Computed values

GFN1-xTB (tight binding) predicts that a two-dimensional crystal of MoSSe (ε_biax = +2.4% in plane) has a lowest zone-center optical phonon frequency (negative if imaginary) of 92.54 cm⁻¹.
rVV10 gives GeSb2S4 [R3m] a lowest zone-center optical phonon frequency (negative if imaginary) of 40.51 cm⁻¹.
MACE-MPA-0 (machine-learned potential) predicts that Ni3Al [Fm-3m] (at 6 GPa) has a lowest zone-center optical phonon frequency (negative if imaginary) of 191.6 cm⁻¹.
Experimentally, unstrained La2O3 (P-3m1) has an electronic permittivity of 4 (refractive index squared). Experimentally, unstrained La2O3 (phase not stated) has a refractive index of 1.88 (at 525 nm, approximate, for 500-550 nm). DFT (PBEsol) predicts that La2O3 [P6/mmm] (+1% biaxial strain in the (0001) plane) has a lowest zone-center optical phonon frequency (negative if imaginary) of 69.36 cm⁻¹, an ε∞ (isotropic average) of 3.707 and a static refractive index n(0) averaged over directions of 1.925.
PET-OMAD-S (machine-learned potential) predicts that Ca2ZnO2Cl2 [I4/mmm, #139] (under 5 GPa pressure) has a lowest zone-center optical phonon frequency (negative if imaginary) of 110.8 cm⁻¹.
PET-OMat-S (machine-learned potential) gives PdAl2Si2 [P-3m1, #164] a lowest zone-center optical phonon frequency (negative if imaginary) of 113.5 cm⁻¹.
DFT (PBE) gives L12 Pt3Fe (remark: not the ground state) a lowest zone-center optical phonon frequency (negative if imaginary) of 102.3 cm⁻¹.
GFN1-xTB (tight binding) predicts that ordered Ge0.375Si0.625 [Amm2, #38] has a lowest zone-center optical phonon frequency (negative if imaginary) of 65.81 cm⁻¹.
vdW-DF2 gives PtSeTe [P3m1, #156] (under 1.5 GPa pressure) (remark: doubtful: it relaxed to a cell whose proportions differ from the given one's by over 8%) a lowest zone-center optical phonon frequency (negative if imaginary) of 110.3 cm⁻¹.
optB88-vdW predicts that HfSnS2Se2 [P3m1, #156] (under 4 GPa pressure) has a lowest zone-center optical phonon frequency (negative if imaginary) of 36.86 cm⁻¹.
DFT (PBEsol) predicts that potassium hexafluoroiridate(IV) [P-3m1, #164] has a lowest zone-center optical phonon frequency (negative if imaginary) of 38.43 cm⁻¹.
In the lab, unstrained GeO2 (P42/mnm) shows an electronic permittivity of 4.4 (along c). In the lab, unstrained GeO2 (crystalline, 6-coordinated Ge, P42/mnm) shows a refractive index of 2.016 (at 589 nm, mean over crystal directions if anisotropic). DFT (PBEsol) predicts that rutile GeO2 [P42/mnm] (-0.5% biaxial strain in the (001) plane) has a lowest zone-center optical phonon frequency (negative if imaginary) of 149.7 cm⁻¹, an ε∞ (isotropic average) of 4.386 and a static refractive index n(0) averaged over directions of 2.094.